Crystal, Space group, Case, Method, Remark, Result, experimental value
Ta-W-Ti-Cu compound TaW₂Ti₄Cu₂, C2/m, -, MACE-MPA-0 (machine-learned potential), -, minimum optical phonon frequency ω_min at the Γ point (imaginary modes negative) 81.17 cm-1, -
Co-Au-Sn-In compound CoAu₂SnIn, P3m1, -, PBEsol+DMFT, -, largest persistent d-electron local moment in the paramagnet 0.620 Bohr magnetons; largest instantaneous d-shell magnetic moment 1.493 Bohr magnetons; mass enhancement m*/m 1.781, -
CsPbSiO₃F, P-6m2, -, PBEsol, without LO-TO splitting, highest-frequency Γ mode without LO–TO splitting 1106 cm-1, -
Cr-Rh-Ni compound CrRhNi₂, F222, -, MACE-MPA-0 (machine-learned potential), -, B_0 210 GPa, -
rock-salt cesium fluoride, Fm-3m, -, LDA, -, atomic volume 24.4 Å³ per atom, volume 27.11 Å³/atom (diffraction)
zinc-blende SiGe, F-43m, +1% uniaxial strain along [001], r2SCAN, -, calculated band gap 0.71 eV, "Si0.5Ge0.5 (alloy, amorphous): optical gap 1.43 eV (film, hydrogenated a-Si,Ge:H, about 50 at.% Ge, magnetron sputtered, Tauc plot)"
Fe4IrCuGe2, P-4m2, -, HSE06, -, magnetization M 1.49 Bohr magnetons per atom, -
NiAg2Mn2O6, R3, -, PBEsol, -, electron effective mass 1.25 m_0, -
C₁₈H₈N₄O₂, C2/m, +2% [100] uniaxial strain, r2SCAN+D3(BJ), -, "E_strain 0.127 meV/atom; uniaxial stress (+ tensile, − compressive) 0.221 GPa", -
IrSn2, Fm-3m, -1.5% biaxial strain in the (110) plane, LDA, -, atomic volume 20.9 Å³ per atom, unstrained IrSn2 (Fm-3m): volume 21.22 Å³/atom (diffraction)
LaNiIn, P-62m, -, TPSS, -, electronic density of states near the Fermi level (within about 0.2 eV) 0.790 states/eV per atom, -
C₅H₉Cl₄Hg₂NO₂, P1, -, GAM, doubtful: it includes the strain energy of another functional's geometry, ΔE_f -0.47 eV atom⁻¹, -
HfNbSe₂Te₂, Cm, -, r2SCAN+D3(BJ), -, atomic volume 26.1 Å³ per atom, -
fcc Rn, -, -, HSE06+D3, -, lattice parameter a 6.757 angstrom; density 4.780 g/cm3; mean NN distance 4.778 angstrom, -
InAlO₃ (indium aluminum oxide), R3c, "biaxially strained by -3% in the (10-10) plane, cell otherwise fixed", r2SCAN, -, minimum optical phonon frequency ω_min at the Γ point (imaginary modes negative) 150.6 cm-1; mean electronic dielectric constant ε_∞ 3.818; zero-frequency electronic refractive index (directional average) 1.954, -
SnGePb₄, Cm, -1% [010] uniaxial strain, r2SCAN, -, lattice parameter a 15.71 angstrom; lattice constant b 4.653 angstrom; lattice parameter c 6.768 angstrom; density 7.587 g/cm3; mean NN distance 2.783 angstrom; shortest Sn–neighbor distance in the first coordination shell 2.656 angstrom, -
Pt-Ti compound PtTi, C2/m, -, EV93, -, calculated band gap 0.00 eV, -
Zr₃Ge₄ (zirconium germanide), Cmcm, -, r2SCAN, -, ΔE_f -0.69 eV atom⁻¹, -
Cd₂SnZn₂Te₅ (cadmium tin zinc telluride), Cc, -, PET-MAD-S 1.6 (machine-learned potential), -, highest Γ-point phonon frequency of the simulation cell 179.0 cm-1; ΔE relative to the Imm2 configuration -6.193 meV/atom, -
calcium borophosphate (CaBPO₅), P3₁21, -, r2SCAN, -, atomic volume 10.7 Å³ per atom, volume 10.65 Å³/atom (diffraction)
CaCu₃SiGe₃O₁₂, R-3, -, PBEsol, -, maximum local spin moment 0.615 Bohr magnetons, -
Rh10SnGe5, Pm, +3% biaxial strain in the (001) plane, r2SCAN, -, atomic volume 14.8 Å³ per atom, -
Rh-Ni-Ag compound Rh₂NiAg₃, C2/m, -, r2SCAN, -, Rh-site bond length averaged over the 12 nearest neighbours 2.783 angstrom, -
CuSn₆Sb₂ (copper tin antimonide), P-62m, -, PBEsol, -, calculated band gap 0.00 eV, -
Sc₅SeS₄, Immm, -1.5% [100] uniaxial strain, PET-OMAD-S (machine-learned potential), -, "E_strain 1.235 meV/atom; uniaxial stress (+ tensile, − compressive) -1.518 GPa", -
Ta-Ni compound Ta₇Ni, I4/mmm, -, MACE-MPA-0 (machine-learned potential), -, G_H 52.57 GPa; E_Hill 145.4 GPa; second-order elastic constant C11 290.8 GPa; second-order elastic constant C12 156.5 GPa; second-order elastic constant C13 177.7 GPa; second-order elastic constant C33 263.5 GPa, -
La₂TaNbO₈ (lanthanum tantalum niobium oxide), C2, -, r2SCAN, -, atomic volume 13.8 Å³ per atom, -
Ir-Al compound Ir₂Al₃, I4/mmm, -, vdW-DF-C09, -, calculated band gap 0.00 eV, -
indium bismuthide (InBi), P-6m2, -, r2SCAN, -, ΔE_f 0.13 eV atom⁻¹, -
KInSe₂ (potassium indium selenide), R-3m, -, r2SCAN, -, minimum optical phonon frequency ω_min at the Γ point (imaginary modes negative) 91.61 cm-1, -
Sc₄AlC₂Pb, P-6m2, -, r2SCAN, -, atomic volume 18.2 Å³ per atom, -
Ir-Rh-Ni compound Ir₇RhNi₂, P3m1, -1.5% [0001] uniaxial strain, HSE06, -, calculated band gap 0.00 eV, -